Simulation summary

1. Rb2MnCl5 (space group Cmcm): r2SCAN+U+rVV10 E_form -1.79 eV/atom
2. ordered Hg0.5Cd0.5O (space group C2/m, No. 12): r2SCAN+rVV10 density ρ 9.52 g cm⁻³, E_hull (compound itself excluded from the hull) -13 meV atom⁻¹, E_coh 2.84 eV/atom
3. BaSrTaMoO6 (space group F-43m, No. 216): r²SCAN density ρ 7.37 g cm⁻³, E_hull (compound itself excluded from the hull) 17 meV atom⁻¹, E_coh 6.42 eV/atom
4. GaTeF7 (space group P1, No. 1): r2SCAN+rVV10 theoretical bandgap 5.38 eV
5. Gd6ZnAl3 (space group Cmm2, No. 35): GGA-PBE volume 26.3 Å^3/atom
6. CsPt2O3 (space group R-3m, No. 166): r2SCAN+rVV10 volume 18.1 Å^3/atom
7. rutile MnF2 (space group P42/mnm): HSE06+D3 E_form -2.96 eV/atom [measured: formation enthalpy = -189 kcal/mol (single crystal, 298 K)]
8. Rb2Pd3Te4 (space group Fmmm, No. 69): r²SCAN total magnetic moment per atom 0.00 μ_B/atom
9. K2CrF5 (space group P4/mmm, No. 123): r2SCAN+U+rVV10 total magnetic moment per atom 0.00 μ_B/atom
10. AlVBO4 (space group Cmcm, No. 63): r2SCAN+U largest local moment 2.18 μ_B, μ_0M_s 0.00 T, ferromagnetic stabilization energy relative to the lowest competing magnetic order -266 meV per magnetic atom
11. Rb2HfO3 (space group C2/m, No. 12): r2SCAN+rVV10 E_form -2.66 eV/atom
12. L10 CrPd (space group P4/mmm, No. 123): GGA-PBE largest local moment 2.85 μ_B, μ_0M_s 0.00 T, absolute value of the spin polarization at EF 0.0 %, ferromagnetic stabilization energy relative to the lowest competing magnetic order -407 meV per magnetic atom
13. KLi2Bi (space group Fm-3m): HSE theoretical bandgap 1.22 eV
14. tetragonal MnV2O4 (space group I41/a, No. 88), u: 7.4, double counting: following, kelvin: 600: PBEsol+DMFT at 600 K with U = 7.4 eV magnetic-ion contribution to the states at the poorer edge of the DMFT gap (0 if there is no gap or a wide band sets it) 84 %
15. Sc6Ni16Si7 (space group Fm-3m, No. 225): GGA-PBEsol mean linear thermal expansion coefficient at 300 K (full QHA, PBEsol) 11.1 ppm/K, magnitude ratio of negative to positive mode contributions to the CTE at 300 K (PBEsol) 0.0 %
16. SrMo2Ge2 (space group I4/mmm): r²SCAN density ρ 7.14 g cm⁻³, E_hull (compound itself excluded from the hull) 153 meV atom⁻¹, E_coh 4.40 eV/atom, Fermi-level density of states 0.73 per eV per atom
17. SrZnPF (space group P4/nmm, No. 129): r²SCAN r2SCAN-calculated ε_inf 6.24
18. LiGdMgSn (space group F-43m, No. 216): r²SCAN incompressibility 43 GPa
19. CoAlH6 (space group R-3, No. 148): r²SCAN density ρ 2.79 g cm⁻³, E_hull (compound itself excluded from the hull) 201 meV atom⁻¹, E_coh 2.72 eV/atom
20. Cs3NbPb2Sn3 (space group Cmcm): GGA-PBE total magnetic moment per atom 0.00 μ_B/atom
21. silicon diarsenide (space group Fmm2, No. 42): r2SCAN+rVV10 E_form 0.03 eV/atom [measured: SiAs2 (Pbam): formation enthalpy = -0.03835 eV/atom (298 K, direct synthesis drop calorimetry)]
22. europium(II) iodide (space group Pnma, No. 62): r²SCAN volume 42.3 Å^3/atom [measured: volume = 41.82 Å³/atom (293 K, diffraction)]
23. RbBa2Ta3O10 (space group P4/mmm, No. 123): r2SCAN+rVV10 volume 15.2 Å^3/atom
24. Tl3CrF6 (space group Fm-3m, No. 225): r2SCAN+U E_form -2.40 eV/atom